{"formula": "MgCaAsI", "sg": "Pmm2", "xc": "AM05", "atomic volume [Å3/atom]": 36.4}
{"formula": "WHfC", "sg": "Pnma", "xc": "PBE", "density [g cm⁻³]": 14.62, "⟨d_NN⟩ [Å]": 2.174, "a-axis lattice constant [Å]": 11.06, "cell length b [Å]": 3.124, "lattice parameter c [Å]": 4.921, "⟨d⟩ from the W site to its 3 NNs [Å]": 2.139}
{"formula": "Cu2SeSO8", "sg": "Amm2", "case": "biaxial ε_∥ = -2%, (001) plane", "xc": "PBEsol", "atomic volume [Å3/atom]": 11.2}
{"formula": "Ge3Si3N8", "sg": "C2", "xc": "PBEsol", "remark": "doubtful", "direction-averaged hole mass m_h (harmonic mean) [m_0]": 1.350}
{"formula": "ordered In0.25Ga0.25Al0.5N", "sg": "P-42m", "xc": "LDA", "average electron effective mass [m_0]": 0.23}
{"formula": "Co2Ni2SiGe", "sg": "P3m1", "xc": "PET-OMat-S (machine-learned potential)", "lowest zone-center optical phonon frequency (negative if imaginary) [1/cm]": 101.4}
{"formula": "tetragonal SiS2", "sg": "I-42d", "xc": "LDA", "c33 [GPa]": 66.77, "c44 [GPa]": 45.65}
{"formula": "Ni4PtCoFe4", "sg": "Pm", "xc": "MACE-MPA-0 (machine-learned potential)", "G_Hill [GPa]": 78.20, "VRH Young's modulus [GPa]": 205.3, "Poisson's ratio (Voigt–Reuss–Hill average)": 0.313, "v_L (polycrystal) [km s⁻¹]": 5.388, "polycrystalline transverse sound velocity [km s⁻¹]": 2.810, "Debye temperature (elastic) [K]": 409.5}
{"formula": "Sn2Cu3Ni3", "sg": "R-3m", "xc": "PBEsol", "electronic density of states near the Fermi level (within about 0.2 eV) [states/eV per atom]": 0.459}
{"formula": "PtCoSi4", "sg": "I4_1/amd", "xc": "PBEsol", "ΔH_f [eV per atom]": -0.57}
{"formula": "NiCo2FeB4", "sg": "Amm2", "case": "under uniaxial strain of +2.4% in the [001] direction", "xc": "PET-OMat-S (machine-learned potential)", "energy relative to the unstrained structure [meV per atom]": 4.995, "tension-positive uniaxial stress [GPa]": 8.185}
{"formula": "ordered Ge0.5Si0.5O2", "sg": "P2_1/c", "case": "under uniaxial strain of -0.5% in the [100] direction", "xc": "PET-OMAD-S (machine-learned potential)", "energy relative to the unstrained structure [meV per atom]": 0.214, "tension-positive uniaxial stress [GPa]": -1.592}
{"formula": "ordered Cd0.25Hg0.25Zn0.5S", "sg": "P3m1", "xc": "GW (G0W0@PBE)", "computed smallest direct gap [eV]": 1.484}
{"formula": "MnHgSi", "sg": "F-43m", "xc": "SevenNet-l3i5 (machine-learned potential)", "remark": "not the ground state", "atomic volume [Å3/atom]": 20.5}
{"formula": "CdLa2S4", "sg": "Fd-3m", "case": "under 1.5 GPa pressure", "xc": "PBEsol", "computed band-gap energy [eV]": 0.96, "experimental value": "CdLa2S4 (alloy, I-43d) at ambient pressure: band gap 2.6 eV (300 K, optical)"}
{"formula": "ordered In0.5Ga0.5Sb", "sg": "P3m1", "xc": "PBEsol", "atomic volume [Å3/atom]": 31.6}
{"formula": "LaInO3", "sg": "Imma", "xc": "SevenNet-0+D3(BJ) (machine-learned potential)", "atomic volume [Å3/atom]": 14.3, "experimental value": "LaInO3 (Pnma): volume 13.97 Å³/atom (295 K, diffraction)"}
{"formula": "Li4PCl", "sg": "R-3m", "xc": "PBEsol", "remark": "doubtful", "direction-averaged hole mass m_h (harmonic mean) [m_0]": 0.472}
{"formula": "L12 In3Y", "xc": "vdW-DF-cx", "c44 [GPa]": 32.94, "Poisson's ratio (Voigt–Reuss–Hill average)": 0.288, "v_L (polycrystal) [km s⁻¹]": 3.702, "polycrystalline transverse sound velocity [km s⁻¹]": 2.022, "Debye temperature (elastic) [K]": 232.2}
{"formula": "VTa3O10", "sg": "P4mm", "xc": "PBE+U", "average electron effective mass [m_0]": 0.39}
{"formula": "ordered Ga0.75Sc0.125In0.125N", "sg": "R-3m", "xc": "PBE", "average electron effective mass [m_0]": 0.25}
{"formula": "Ga2TlLa3Pb3", "sg": "P3", "xc": "PBE", "atomic volume [Å3/atom]": 29.2}
{"formula": "Al2CoCu", "sg": "P4/mmm", "case": "+0.8% uniaxial strain along [110]", "xc": "LDA", "lowest zone-center optical phonon frequency (negative if imaginary) [1/cm]": 165.1}
{"formula": "Au5Sb", "sg": "R32", "xc": "PET-OMat-S (machine-learned potential)", "remark": "without LO-TO splitting", "highest Γ-point phonon frequency [1/cm]": 126}
{"formula": "tin telluride", "sg": "R3m", "xc": "PBEsol", "c44 [GPa]": 52.32, "Poisson's ratio (Voigt–Reuss–Hill average)": 0.241, "v_L (polycrystal) [km s⁻¹]": 3.721, "polycrystalline transverse sound velocity [km s⁻¹]": 2.173, "Debye temperature (elastic) [K]": 227.0, "experimental value": "SnTe (Fm-3m): Poisson's ratio 0.3 (ultrasonic pulse echo), longitudinal speed of sound 3005 m/s, transverse speed of sound 1838 m/s, or 1.838 km/s; SnTe (cubic NaCl, Fm-3m): Debye temperature 175 K (calorimetric, 3-D Debye fit to heat capacity, 50 K to room temperature)"}
{"formula": "Mo2WTaP4", "sg": "Cm", "case": "biaxial ε_∥ = -1%, (100) plane", "xc": "PBE", "electronic density of states near the Fermi level (within about 0.2 eV) [states/eV per atom]": 0.492, "energy relative to the unstrained structure [meV per atom]": 4.587, "mean in-plane stress (negative in compression) [GPa]": -4.926}
{"formula": "ordered VS0.5Se1.5", "sg": "P3m1", "case": "biaxial ε_∥ = +2%, (0001) plane", "xc": "PBE", "electronic density of states near the Fermi level (within about 0.2 eV) [states/eV per atom]": 0.385, "spin polarisation in the vicinity of the Fermi level [%]": -44.37, "max. atomic spin moment m_s [Bohr magnetons]": 0.829}
{"formula": "GaB5N5P", "sg": "P3m1", "xc": "r²SCAN+rVV10", "a-axis lattice constant [Å]": 2.606, "lattice parameter c [Å]": 18.89, "density [g cm⁻³]": 3.359, "⟨d_NN⟩ [Å]": 1.625}
{"formula": "TaRuBa2O6", "sg": "P4/mmm", "xc": "PBE", "electronic density of states near the Fermi level (within about 0.2 eV) [states/eV per atom]": 0.277, "spin polarisation in the vicinity of the Fermi level [%]": -38.44, "max. atomic spin moment m_s [Bohr magnetons]": 0.828}
{"formula": "Li2Br3", "sg": "R-3c", "xc": "PBEsol", "electronic density of states near the Fermi level (within about 0.2 eV) [states/eV per atom]": 1.031}
{"formula": "ordered PbS0.25Se0.25Te0.5", "sg": "Fmmm", "xc": "GFN1-xTB (tight binding)", "G_Hill [GPa]": 48.65, "VRH Young's modulus [GPa]": 125.4, "max. Γ phonon freq. (computed cell) [1/cm]": 250.4, "total energy with respect to the Pmm2-ordered phase [meV per atom]": -10.23}
{"formula": "AlCuAg2", "sg": "P3m1", "case": "under 5 GPa pressure", "xc": "r²SCAN", "atomic volume [Å3/atom]": 14.8}